With r2SCAN, we obtain for NaK2H3F6 [C2/m] an average distance from K to its 6 nearest neighbors of 2.645 Å and an average distance from Na to its 6 nearest neighbors of 2.313 Å. Calculations on Os2B3 [P6_3/mmc] with mBEEF yield a ΔEf of -0.2 eV atom⁻¹. Calculations on sodium tribromide (NaBr3) [P-1] with r2SCAN yield a softest optical mode frequency at q = 0 (negative if unstable) of 27.11 cm⁻¹. With PBEsol, we obtain for RhZrLiGe [F-43m] a G_VRH of 71.18 GPa, a modulus of elasticity (Hill average) of 184.1 GPa, an elastic modulus C11 of 205.8 GPa, an elastic modulus C12 of 119.8 GPa and an elastic modulus C44 of 99.83 GPa. Calculations on W2NiCoSb4 [P-3m1] with LDA yield a cell volume per atom of 18 Å³/atom. With rVV10, we obtain for germanium diselenide (GeSe2) [R-3m] a cell volume per atom of 24 Å³/atom. Calculations on Ra2LaSbO6 [R-3] (-0.75% uniaxial strain along [11-20]) with r2SCAN yield a cell volume per atom of 17 Å³/atom. With EAM (force field), we obtain for MoZr2 [P-3m1] a cell volume per atom of 20 Å³/atom. Calculations on Ga2In4P3As3 [P3m1] with r2SCAN50 yield a theoretical band gap Eg of 3.0 eV. Calculations on AuZr4 [I4/mmm] with BLYP yield a cell volume per atom of 23 Å³/atom. With PBEsol, we obtain for InVO2 [R-3m] an electronic density of states near the Fermi level (within about 0.2 eV) of 0.811 states/eV per atom, a mean magnitude of the group velocity on the Fermi surface of 2.067 10⁵ m/s, a spin polarization near the Fermi level of 83.06 % and a maximum local spin moment of 1.354 μB. Calculations on HfSi5C6 [R3] (+3% biaxial strain parallel to (0001), zero out-of-plane strain) with r2SCAN yield an average distance from each atom to its closest neighbor of 1.931 Å, a shortest Si–neighbor distance in the first coordination shell of 1.888 Å and a distance from Si to its farthest first-shell neighbor of 2.058 Å. Calculations on InY2RbS4 [P-6m2] (under biaxial strain of +2% in the (11-20) plane) with r2SCAN yield a strain along the (11-20) plane normal of -1.159 %. With DSH, we obtain for Au2Cs4PAs [Amm2] a theoretical band gap Eg of 1.9 eV. With r2SCAN, we obtain for Mn3ZnS2Te2 [Pm] (+1.2% shear strain between [001] and [010]) a magnetization M of 0.0 μB/atom. Calculations on C3Ge2Si [Imm2] with PET-MAD-S 1.6 (machine-learned potential) yield a G_VRH of 138.6 GPa, a modulus of elasticity (Hill average) of 327.5 GPa, a νH of 0.182, a polycrystalline P-wave velocity of 8.476 km s⁻¹, a transverse acoustic velocity vT in polycrystalline form of 5.286 km s⁻¹ and a ΘD (elastic) of 764.2 K. Calculations on KCsAsH [P3m1] (keeping the CsKPH lattice) with BEEF-vdW (remark: without LO-TO splitting) yield a maximum zone-center phonon frequency (no LO-TO splitting) of 1873 cm⁻¹. With r2SCAN, we obtain for silica (SiO2) [C222_1] (pressurized to 2 GPa) a lattice parameter along the a axis of 4.745 Å, a b lattice parameter of 8.717 Å, a unit cell dimension c of 7.954 Å, a crystal density of 2.426 g/cm³, an average distance from each atom to its closest neighbor of 1.605 Å and a shortest O–neighbor distance in the first coordination shell of 1.598 Å. In the lab, SiO2 (C2221) shows a = 5.034, b = 8.755, c = 8.212 Å (diffraction, on the paper's own axes). In the lab, SiO2 (α-tridymite, C2221) at ambient pressure shows a density of 2.26 g/cm³ (natural mineral). Calculations on YSc2Ga3N6 [P-3m1] with PBEsol yield a softest optical mode frequency at q = 0 (negative if unstable) of -76.00 cm⁻¹. Calculations on HfV2C2 [R-3m] with PBEsol+DMFT yield a largest screened d-shell local moment in the paramagnetic phase of 0.116 μB, a largest unscreened (instantaneous) d-shell local moment of 1.755 μB and a mass enhancement m*/m of 1.190. Calculations on SrHOI [P6_3mc] (under biaxial strain of -3% in the (0001) plane) with N12-SX yield a theoretical min. direct gap of 4.545 eV. With r2SCAN, we obtain for Al2WV3C2 [P3m1] (remark: doubtful: the k-mesh, or the interpolation on it, may be too coarse) a total EPC strength λ of 0.325. Calculations on MgCdZn3Te5 [R3m] with GW (G0W0@PBE) yield a theoretical min. direct gap of 1.999 eV. With GAM, we obtain for InHBr [Immm] a cell volume per atom of 33 Å³/atom.